First-principles data

Within r²SCAN+D3(BJ), a neutral V vacancy in TiVO4 (Pmc21) (24-atom cell, from the pure elements) (remark: doubtful: it includes the strain energy of another functional's geometry) is found to have an E_f of 7.2 eV. Within r²SCAN, the Na2AgPO4(100) surface (I-42m, tetragonal) (4.8 Å film) is found to have an average nearest-neighbor distance of 1.786 Å, a slab thickness between the outermost nuclei of 4.502 Å and a shortest interatomic distance of 1.534 Å. Au3F8 (P21/c, monoclinic) was studied in r²SCAN+D3(BJ), where its cell parameter along the b axis equals 10.70 Å and its conventional-cell β equals 132.0 °. When Au3F8 (P21/c) is measured, b = 10.708 Å (single crystal, single-crystal diffraction, on the paper's own axes). Within HSE, Nb substituting for Te in TeO3 (P6322) (1 in 12) (remark: doubtful: it includes the strain energy of another functional's geometry) is found to have a substitution energy E_sub of -4.7 eV.